Calculated properties

We ran PET-MAD-S 1.6 (machine-learned potential) on La6Cu2SiGeSe14 (P3) (-3.6% uniaxial strain along [1-100]) (remark: without LO-TO splitting) and found that its top zone-centre optical mode is 420 1/cm.

We ran PET-MAD-S 1.6 (machine-learned potential) on mohite (Cu$_2$S$_3$Sn) (at 6 GPa) and found that its atomic volume is 19 A^3/atom. In the lab, Cu2S3Sn (Cc) at ambient pressure shows a volume of 20.06 Å³/atom (293 K, diffraction).

When NiPt$_3$Si$_8$ (Pm$\bar{3}$m, No. 221) is calculated with r2SCAN+rVV10, the ΔH$_f$ is -0.4 eV/atom.

When AgLa$_2$Sn (Fm$\bar{3}$m, No. 225) is calculated with r²SCAN, the density ρ is 7.088 g/cm3, the average nearest-neighbor distance ⟨d$_{NN}$⟩ is 3.373 Å, the lattice parameter along the a axis is 7.790 Å and the mean bond length between the La site and its 8 nearest neighbours is 3.373 Å.

We ran rVV10 on HfPd2In (Fm-3m) and found that its atomic volume is 18 A^3/atom.

When CSi$_6$Sn (Pmm2, No. 25) is calculated with WC, the DOS near E$_F$ (about ±0.4 eV) is 0.125 states/eV per atom.

When Ag$_3$Co$_3$O$_4$ (R$\bar{3}$m, No. 166) is calculated with r²SCAN (remark: not the ground state), the ΔH$_f$ is -0.2 eV/atom.

We ran r²SCAN on GeSi9 (I-4) and found that its hole effective mass (harmonic mean over directions) is 0.211 m_e.

When ordered In$_{0.75}$Al$_{0.25}$As (P3m1, No. 156) is calculated with PBEsol, the lowest ω$_{opt}$(Γ) (< 0 if imaginary) is 35.50 1/cm.

We ran PBEsol on N$_3$Nb$_2$Zr (R32, No. 155) and found that its ΔH$_f$ is -1.5 eV/atom.

When PtRhY (Imma, No. 74) is calculated with PBEsol, the atomic volume is 18 A^3/atom.

We ran vdW-DF2 on ordered Mg$_{0.5}$Cd$_{0.5}$Se (R3m, No. 160) and found that its ΔH$_f$ is -1.0 eV/atom.

When ordered In$_{0.25}$Al$_{0.75}$P (Pmm2, No. 25) is calculated with HISS, the calculated band gap is 2.5 eV.

When InY$_2$Zn (Fm$\bar{3}$m, No. 225) ((110) in-plane biaxial strain of +1.5%) is calculated with r²SCAN, the atomic volume is 25 A^3/atom.

We ran PBEsol on TiMoNiAu (P4mm) (remark: without LO-TO splitting) and found that its top zone-centre optical mode is 253 1/cm.

When C$_2$Ga$_2$TaV$_3$ (P3m1, No. 156) is calculated with WC, the DOS near E$_F$ (about ±0.2 eV) is 0.558 states/eV per atom.

We ran r²SCAN on HfPtSe$_8$SnTi (P2/m, No. 10) (remark: doubtful: it includes the strain energy of another functional's geometry) and found that its formation energy referenced to the P2/m phases of Hf$_2$SnPtSe$_8$ and Ti$_2$SnPtSe$_8$ is 0.980 meV/atom.

We ran PBEsol on AgBi3O6 (P2/m) and found that its polycrystalline transverse sound velocity is 1.849 km/s and its θ$_D$^el is 250.4 K.

When lonsdaleite Si ((10$\bar{1}$0) in-plane biaxial strain of +1.5%) is calculated with PBEsol (remark: without LO-TO splitting), the top zone-centre optical mode is 496 1/cm. In experiments on unstrained Si (4-layer polytype, P63/mmc), the highest zone-centre phonon is 516 cm⁻¹ (powder, Raman at room temperature).

When AlCo$_4$Ga$_5$Pt$_2$ (I4/mmm, No. 139) is calculated with HSE06, the ΔH$_f$ is -0.3 eV/atom.

When GeNiZn (Imma, No. 74) is calculated with PBEsol, the ΔH$_f$ is -0.1 eV/atom.

When Ba2HfTiRh2As4 (C222) (on the lattice of Ba2HfTiRh2P4) is calculated with mBEEF, the DOS near E$_F$ (about ±0.2 eV) is 0.376 states/eV per atom.

We ran r2SCAN+D4 on Au$_2$O$_2$Sr (I4$_1$/amd, No. 141) and found that its hole effective mass (harmonic mean over directions) is 0.342 m_e.

We ran r²SCAN on HfP$_2$V$_3$ (I4mm, No. 107) ((110) in-plane biaxial strain of -0.75%) (remark: without LO-TO splitting) and found that its top zone-centre optical mode is 435 1/cm.

When Ti2Cu (P21/m) is calculated with r²SCAN, the ΔH$_f$ is -0.1 eV/atom. As measured, Ti2Cu (I4/mmm) has a formation enthalpy of -24.6 kJ/mol (calorimetry).

When AsBCa$_3$O$_3$ (P6$_3$/mmc, No. 194) is calculated with LDA (remark: doubtful: it includes the strain energy of another functional's geometry), the ΔH$_f$ is -2.7 eV/atom.

When Mg$_3$S$_4$Sr (P4/mmm, No. 123) is calculated with r2SCAN+D3(BJ), the ΔH$_f$ is -1.8 eV/atom.

When ordered Ge$_{0.5}$Si$_{0.5}$C (P$\bar{4}$m2, No. 115) ((001) in-plane biaxial strain of +1.2%) is calculated with r2SCAN+D3(BJ), the E(ε) − E(0) is 4.049 meV/atom and the average in-plane stress (σ$_{xx}$ + σ$_{yy}$)/2 (tensile > 0) is 4.915 GPa.

When CrTiSiC3 (P3m1) (on the lattice of WTiSiC3) is calculated with PBEsol, the DOS near E$_F$ (about ±0.2 eV) is 0.410 states/eV per atom, the spin polarization near E$_F$ is 11.64 % and the maximum site-projected spin moment is 1.522 μB.

We ran HSE06 on Ba$_2$In$_2$Sr (P$\bar{3}$m1, No. 164) and found that its calculated band gap is 0.0 eV.

When AuSb$_2$ (Pnnm, No. 58) (constrained to the PdSb$_2$ lattice) is calculated with SCAN+rVV10, the DOS near E$_F$ (about ±0.2 eV) is 0.424 states/eV per atom.

We ran BEEF-vdW on Br$_6$Na$_2$Th (P$\bar{3}$1m, No. 162) and found that its VRH shear modulus G is 5.14 GPa, its VRH Young's modulus is 13.20 GPa, its elastic tensor component C$_{11}$ is 25.49 GPa, its elastic tensor component C$_{12}$ is 7.75 GPa and its elastic tensor component C$_{13}$ is 4.23 GPa.